Simulation summary

Hg2P2Se6 (space group No. 15) by HSE06+D3 => calculated VBM–CBM gap 1.9 eV
CsCuThTe3 (space group Cmcm) by r2SCAN+rVV10 => calculated VBM–CBM gap 1.3 eV
lanthanum oxytelluride (space group No. 139) by HSE06 => calculated VBM–CBM gap 2.8 eV
Cs2Zn3O4 (space group C2/c) by HSE06 => calculated VBM–CBM gap 3.5 eV
barium metatantalate (space group No. 123) by HSE06 => calculated VBM–CBM gap 3.7 eV [measured: BaTa2O6 (orthorhombic): band gap 4.1 eV]
Hf2Nb3Ge4 (space group Pnma) by r²SCAN => calculated VBM–CBM gap 0.0 eV
CuBaSb (space group No. 194) by r²SCAN => calculated VBM–CBM gap 0.0 eV
NiNaP (space group No. 129) by r2SCAN+rVV10 => calculated VBM–CBM gap 0.0 eV
GaTi4VO12 (space group P1) by HSE06 => calculated VBM–CBM gap 3.0 eV
Ga2CoGd (space group No. 65) by r²SCAN => calculated VBM–CBM gap 0.0 eV
MgNa3H5 (space group No. 127) by DD-r2SCANH => calculated VBM–CBM gap 5.9 eV
ditellurium bromide (space group No. 129) by r2SCAN+rVV10 => calculated VBM–CBM gap 0.0 eV [measured: Te2Br (phase not stated): band gap 0.6 eV (single crystal, electrical conductivity vs temperature)]
cubic sodium selenoantimonate by r2SCAN+rVV10 => calculated VBM–CBM gap 1.4 eV
ZrCuSiP (space group P4/nmm) by r²SCAN => calculated VBM–CBM gap 0.0 eV
γ-CsPbI3 (space group Pnma) by HSE06 => calculated VBM–CBM gap 2.3 eV
Ca2PCl (space group R-3m) by HSE06 => calculated VBM–CBM gap 2.2 eV
PaCsO3 (space group No. 221) by HSE06 => calculated VBM–CBM gap 4.8 eV
magnesium iodate (space group No. 4) by an optimally tuned hybrid with spin-orbit coupling => calculated VBM–CBM gap 6.0 eV
AlGaS3 (space group No. 166) by HSE06+D3 => calculated VBM–CBM gap 2.7 eV
CaSr2TeO6 (space group No. 12) by HSE06 => calculated VBM–CBM gap 5.3 eV [measured: CaSr2TeO6 (monoclinic double perovskite, P21/c): band gap 3.75 eV (ceramic, UV-vis diffuse reflectance)]
Co4FeMnGe2 (space group No. 166) by r²SCAN => calculated VBM–CBM gap 0.0 eV
Ca2YF7 (space group C2) by HSE06 => calculated VBM–CBM gap 9.4 eV
Be4Zr3 (space group No. 71) by r²SCAN => calculated VBM–CBM gap 0.0 eV
silver copper sulfide (space group No. 63) by HSE06 => calculated VBM–CBM gap 1.0 eV [measured: AgCuS (room-temperature orthorhombic (beta), Cmc21): band gap 0.9 eV (optical diffuse reflectance)]
Ca2PO4I (space group No. 57) by DD-RSH-CAM with spin-orbit coupling => calculated VBM–CBM gap 6.4 eV
MgScLa2Sb2 (space group No. 115) by r2SCAN+rVV10 => calculated VBM–CBM gap 0.0 eV
ilmenite-type SnTiO3 by DD-r2SCANH with spin-orbit coupling => calculated VBM–CBM gap 2.3 eV [measured: band gap 1.82 eV (powder, diffuse reflectance)]
TaCdF7 (space group No. 63) by r²SCAN => calculated VBM–CBM gap 5.6 eV
AgCuO2 (space group C2/m) by HSE06 with spin-orbit coupling => calculated VBM–CBM gap 0.8 eV
alpha-uranium trioxide (space group No. 164) by HSE06 => calculated VBM–CBM gap 3.0 eV [measured: UO3 (P-3m1): band gap 2.26 eV (film, UV-vis spectroscopy)]
ordered In0.5Al0.5Cl2 (space group No. 88) by HSE06 => calculated VBM–CBM gap 4.8 eV
tin(II) chloride fluoride (space group No. 129) by r²SCAN => calculated VBM–CBM gap 2.7 eV